Comparing methods with experiment: band gap

filled skutterudite YOs4P12. Calculations give 0.00 eV with SCAN, 0.00 eV with PBEsol and 0.00 eV with PBE. Experiment gives 0 eV (filled skutterudite, a metal, no gap).

quadruple perovskite CaCu3Ti4O12. Calculations give 0.00 eV with LDA, 0.00 eV with PBEsol and 3.23 eV with HSE06. Measurements give 1.27 eV (indirect) and 1.6 eV (powder, optical absorption at room temperature).

CaBi2 (Cmcm). Calculations give 0.00 eV with PBE, 0.00 eV with PBEsol and 0.00 eV with LDA. In the lab it is 0 eV (a metal, no gap).

Sn3(PO4)F3 (R3). Calculations give 6.19 eV with GW (G₀W₀@r2SCAN), 3.68 eV with LDA and 4.28 eV with r2SCAN. Experiment gives 4.31 eV (optical gap, at room temperature, by diffuse reflectance, on a powder).